Calculations on hafnium zirconium sulfide (Hf₄ZrS₁₀) (space group C2/m, #12) (under +3% shear between [010] and [001]) with TASK yield a calculated band gap of 1.8 eV.
With GW (G0W0@PBE), we obtain for hafnium titanium oxide (HfTi₃O₈) (space group Cm, #8) a calculated band gap of 3.8 eV.
Calculations on Cd₄S₂SeTe (space group P3m1, #156) (uniaxial [0001] strain of -1%) with r2SCAN yield a calculated band gap of 0.4 eV.
Calculations on Sc₂W₂BC₂ (space group P1, #1) (biaxially strained by -1.6% in the (001) plane) with HSE06 yield a calculated band gap of 0.0 eV.
Calculations on MgHgPb2As4 (space group I-4) (+1% biaxial strain in the (001) plane) with optB86b-vdW yield a calculated band gap of 0.0 eV.
Calculations on sodium lithium zinc sulfide (NaLiZnS₂) (space group P3m1, #156) (+1.5% biaxial (0001) strain at constant perpendicular cell length) with HSE12 yield a calculated band gap of 3.3 eV. In experiments on unstrained NaLiZnS2 (alloy, P-3m1), the band gap is 3.41 eV (UV-Vis transmission).
Calculations on MnFe8Co3Pt4 (space group P4mm) with HSE06 yield a calculated band gap of 0.0 eV.
Calculations on Mg3Y4Ag (space group P4/mmm) (-1% biaxial strain in the (110) plane) with PBEsol yield a calculated band gap of 0.0 eV.
With HSE06, we obtain for intermetallic Ag₃Cu₅ (space group P2/m, #10) (+3% biaxial (001) strain at constant perpendicular cell length) a calculated band gap of 0.0 eV.
Calculations on Mo4Mn5CrCo2 (space group C2/m) with HSE06 yield a calculated band gap of 0.0 eV.
With PBEsol0, we obtain for LaHfSbO₆ (space group P312, #149) (biaxially strained by +1% in the (112̄0) plane) a calculated band gap of 5.8 eV.
With HSE06, we obtain for Ca₄GeTe₂S₃ (space group C2, #5) (uniaxial [100] strain of -2.4%) a calculated band gap of 2.5 eV.
Calculations on AuSe₂Br₆ (space group P1̄, #2) (under 1 GPa pressure) with rev-vdW-DF2 yield a calculated band gap of 0.0 eV.
With mBEEF, we obtain for barium strontium ruthenium selenide (Ba₂SrRuSe₆) (space group I4/m, #87) (remark: doubtful: so small a gap may close between the k-points) a calculated band gap of 0.0 eV.
With GAM, we obtain for zinc indium sulfide (Zn₅In₂S₈) (space group I4̄m2, #119) a calculated band gap of 2.0 eV. In the lab, Zn5In2S8 (hexagonal) shows a band gap of 2.84 eV.
Calculations on Pt3Ti2CuAl6 (space group Cmmm) with vdW-DF-C09 yield a calculated band gap of 0.0 eV.